First-principles data

Calculations on the (0001) surface of RhZnCuO<sub>3</sub> in R3m with r2SCAN (remark: may be polar) yield a surface energy of 1.73 J/m².
With r2SCAN, we obtain for Al<sub>2</sub>Au<sub>2</sub>Rh in I4/mmm a density of 12.12 g/cm³, an energy above competing phases of 35 meV/atom, a cohesive energy of 4.52 eV/atom and a states at Fermi level of 0.29 per eV per atom.
With HSE06, we obtain for Ga<sub>2</sub>Te<sub>3</sub> in P4<sub>2</sub>/mnm a theoretical least direct gap of 1.22 eV.
With HSE06, we obtain for SnZnP<sub>2</sub> in P3m1 a theoretical band gap of 0.00 eV. Experiment gives SnZnP2 (I-42d) a band gap of 1.66 eV.
Calculations on chalcopyrite SnCdP<sub>2</sub> in I-42d with r2SCAN yield a density of 4.77 g/cm³, an energy above competing phases of -26 meV/atom and a cohesive energy of 2.95 eV/atom. When it is measured, the density is 4.853 g/cm³ (chalcopyrite, X-ray).
With r2SCAN+rVV10, we obtain for C15 Bi<sub>2</sub>Rb a theoretical band gap of 0.00 eV. When it is measured, the band gap is 0 eV (a metal, no gap).
With r2SCAN, we obtain for Re5CN in P-3m1 (rich: N) a surface energy of the lowest termination of the easiest face at the N-rich limit of 1.52 J/m² and a work function of the lowest termination of the easiest face at the N-rich limit of 5.81 eV.
Calculations on monoclinic VLaO<sub>4</sub> with evGW0 from r2SCAN yield a least direct gap by evGW0 of 6.36 eV.
Calculations on Re<sub>2</sub>ZrHo<sub>2</sub>Si<sub>3</sub> in Cmcm with r2SCAN yield a shear modulus of 70 GPa and a Young's modulus of 180 GPa.
Calculations on RhGa<sub>2</sub>ScO<sub>6</sub> in P2<sub>1</sub>/m (carriers: electrons) with HSE06 with spin-orbit coupling where it matters, at 300 K yield a density-of-states mass of the electrons in HSE06 of 3.23 mₑ.
Calculations on GaCo<sub>2</sub>Fe<sub>4</sub>Sb<sub>2</sub> in Cmcm with r2SCAN yield a volume of 15.8 Å³ per atom.
Calculations on Cd<sub>7</sub>NiSi<sub>8</sub>As<sub>12</sub>P<sub>4</sub> in P1 with B3LYP yield a density of 4.57 g/cm³ and an energy above competing phases of 23 meV/atom.
Calculations on Sb<sub>9</sub>Te in P-3m1 with r2SCAN+D4 yield a volume of 31.1 Å³ per atom.
With r2SCAN+U, we obtain for V<sub>2</sub>O<sub>5</sub> in Imm2 a volume of 12.8 Å³ per atom. Experiment gives V2O5 (Pmmn) a volume of 12.91 Å³/atom (diffraction).
With r2SCAN+rVV10, we obtain for Hf<sub>2</sub>ScCd<sub>2</sub>NaS<sub>8</sub> in P222<sub>1</sub> a formation energy of -1.54 eV per atom.
Calculations on RhY<sub>6</sub>Se<sub>5</sub> in C2/m with r2SCAN yield a density of 5.85 g/cm³, an energy above competing phases of -34 meV/atom, a cohesive energy of 5.42 eV/atom and a states at Fermi level of 0.57 per eV per atom.